Calculated properties

A freestanding sheet of AgBiCl$_{4}$ (+2% uniaxial strain along a shortest lattice vector) was studied in HSE06@PBE, where its calculated electronic band gap equals 3.02 eV.
Within GLLB-SC, BaSrHf₂O₆ in No. 123 is found to have a calculated electronic band gap of 6.72 eV.
When Mg0.5Zn0.5O (alloy) is measured, the band gap is 4.5 eV (film). MgZnO$_{2}$ in R3m, #160 was studied in DFT-PBE, where its calculated electronic band gap equals 1.63 eV.
Within r2SCAN+rVV10, Mo$_{7}$W in Im-3m, #229 (-2% uniaxial strain along [001]) is found to have a calculated electronic band gap of 0.00 eV.
Within r2SCAN+rVV10, LaYNb$_{2}$O$_{8}$ in C2, #5 is found to have a calculated electronic band gap of 4.14 eV.
Within DFT-PBEsol, Sc$_{3}$Ga$_{2}$AlN$_{6}$ in Cm, #8 is found to have a calculated electronic band gap of 2.13 eV.
TiHf2O6 in C222 was studied in HSEsol, where its calculated electronic band gap equals 5.99 eV.
Au$_{2}$In in Amm2, #38 (+3% biaxial strain in the (001) plane, other dimensions held) was studied in optB88-vdW, where its calculated electronic band gap equals 0.00 eV.
Ga$_{5}$As$_{4}$Sb in R3m, #160 was studied in DFT (LDA), where its calculated electronic band gap equals 0.00 eV.
CaO2 in I4/mmm was studied in DFT-PBE, where its calculated electronic band gap equals 2.86 eV.
As measured, GeO2 (P3221) has a band gap of 6.6 eV (hexagonal, quartz type). α-quartz GeO$_{2}$ was studied in r2SCANh, where its calculated electronic band gap equals 5.05 eV.
Within SCAN, MgY$_{2}$C$_{2}$ in P-6m2, #187 is found to have a calculated electronic band gap of 0.00 eV.
Within DFT-r2SCAN, WMoS$_{3}$Te in P3m1, #156 is found to have a calculated electronic band gap of 0.59 eV.
Within rev-vdW-DF2, TiTaAl6 in Cmmm (+3% biaxial strain in the (010) plane) is found to have a calculated electronic band gap of 0.00 eV.
Within DFT-PBEsol, Ti$_{2}$MnOs in Fm-3m, #225 (at 6 GPa) is found to have a calculated electronic band gap of 0.00 eV.
Mn$_{3}$Cu$_{3}$Sn$_{2}$ in P4mm, #99 was studied in DFT-PBEsol, where its calculated electronic band gap equals 0.00 eV.
Within HSE06@PBE, WMoTe$_{4}$ in P-6m2, #187 (-1.6% biaxial strain in the (0001) plane) is found to have a calculated electronic band gap of 1.06 eV.
Within PBE+D3(BJ), CaLuNH$_{2}$ in P-6m2, #187 (remark: doubtful: the gap is so narrow that the bands may be crossed or inverted) is found to have a calculated electronic band gap of 0.10 eV.
In the lab, unstrained NaBr (Fm-3m) shows a band gap of 7.1 eV. Within GW (G0W0 from PBE), rocksalt NaBr (+3% uniaxial strain along [001]) is found to have a calculated electronic band gap of 6.36 eV.
When unstrained Cs2LiYCl6 (Fm-3m) is measured, the band gap is 7.5 eV (estimate from optical spectroscopy). Within HSE06@PBE, elpasolite Cs2LiYCl6 in Fm-3m (-1% biaxial strain in the (110) plane) is found to have a calculated electronic band gap of 6.52 eV.
Within DFT (LDA), a freestanding sheet of ZrS$_{2}$ (+1.5% uniaxial strain along a shortest lattice vector) is found to have a calculated electronic band gap of 0.98 eV.
Cd$_{6}$SSe$_{5}$ in P3m1, #156 was studied in HSE06@PBE, where its calculated electronic band gap equals 1.33 eV.
A freestanding sheet of BiSbSe$_{3}$ was studied in DFT-PBEsol, where its calculated electronic band gap equals 0.53 eV.
NaLiH$_{2}$ in P4/mmm, #123 (+2% biaxial strain in the (001) plane, other dimensions held) was studied in HSEsol, where its calculated electronic band gap equals 4.53 eV.
Within DFT-HSE06, RbKH$_{4}$N$_{2}$ in Pm, #6 (-1.5% uniaxial strain along [100]) is found to have a calculated electronic band gap of 3.67 eV.
Within DFT-PBE, PtGeSe$_{2}$ in P4mm, #99 is found to have a calculated electronic band gap of 0.00 eV.
Within DFT-r2SCAN, YIn$_{4}$N$_{5}$ in R-3m, #166 is found to have a calculated electronic band gap of 1.01 eV.
Within DFT-HSE06, a sheet of Sn3GeS8 (+3% uniaxial strain along a shortest lattice vector) (remark: doubtful: the step to a band edge, which was taken from another method's bands, may not hold here) is found to have a calculated electronic band gap of 1.98 eV.
As measured, NdOCl (P4/nmm) has a band gap of 4.57 eV (nanostructure). NdOCl in Cmme (+2% uniaxial strain along [100]) was studied in DFT-PBE, where its calculated electronic band gap equals 0.49 eV.
Within DFT-HSE06, ScPb2SbO6 in P4/mmm (+3.6% biaxial strain in the (100) plane) is found to have a calculated electronic band gap of 3.17 eV.
Cs$_{2}$Ge$_{2}$Cl$_{3}$Br$_{3}$ in P-4m2, #115 was studied in PW91, where its calculated electronic band gap equals 0.91 eV.
SnGeSiN$_{4}$ in Cm, #8 (+1% biaxial strain in the (001) plane) was studied in PBE0@PBE, where its calculated electronic band gap equals 2.93 eV.